Calculated properties

r²SCAN run on In2SSe2 (Immm) finished: volume = 25.1 Å³ per atom
TASK run on COS (R3m), (10-10) in-plane biaxial strain of -1% finished: calculated smallest direct gap = 6.138 eV
rVV10 run on Hf3Te2 (I4/mmm), -1.2% biaxial strain in the (001) plane finished: density of states within about 0.2 eV of the Fermi level = 0.489 states/eV per atom, energy relative to the unstrained cell = 4.116 meV/atom, mean in-plane stress, positive in tension = -2.377 GPa
r²SCAN run on WCo2Pt (I-4m2), ferromagnetic finished: net magnetic moment = 0.60 μB per atom
PET-OMat-S (machine-learned potential) run on Li4Pd2GaAl (P-6m2) finished: shear modulus (Hill average) = 14.50 GPa, Young's modulus (Hill average) = 39.55 GPa, elastic constant C11 = 104.0 GPa, elastic constant C12 = 69.31 GPa, elastic constant C13 = 30.43 GPa, elastic constant C33 = 41.71 GPa
r²SCAN run on MgCdZn2S4 (R3m) finished: calculated smallest direct gap = 2.169 eV
TASK run on C11H6ClO3P (P-1), at 1.5 GPa finished: calculated smallest direct gap = 2.955 eV
HSE run on PbCdSn2TeSe3 (Pmm2) (remark: doubtful: it includes the strain energy of another functional's geometry) finished: energy relative to the Pmmm order = 2.170 meV/atom
revM06 run on MgAg2GeSe4 (I-42m) finished: calculated band gap = 2.72 eV
rev-vdW-DF2 run on CuP2WSe6 (C2) (remark: doubtful: a missing or small moment may come from starting with too little spin, or none) finished: density of states within about 0.2 eV of the Fermi level = 0.585 states/eV per atom
GGA-PBEsol run on Pb2SnTiO6 (P4/mmm) finished: calculated band gap = 1.80 eV
r²SCAN run on SrPdSn2 (Pnma) finished: formation energy = -0.65 eV per atom
r²SCAN run on MnCo2Si (Fm-3m), constrained to the MnRh2Si lattice finished: elastic Debye temperature = 426.1 K [experimental value: unstrained MnCo2Si (Fm-3m): Debye temperature = 520 K (calorimetric, low-temperature specific heat)]
r2SCAN+SOC run on AgCu2Al5 (Cm) finished: density of states within about 0.2 eV of the Fermi level = 0.279 states/eV per atom
BEEF-vdW run on NbS (P-6m2), (10-10) in-plane biaxial strain of -1% finished: calculated band gap = 0.00 eV
HSE run on Ba2IrAu (R3m), (0001) in-plane biaxial strain of +2.4% finished: calculated band gap = 0.00 eV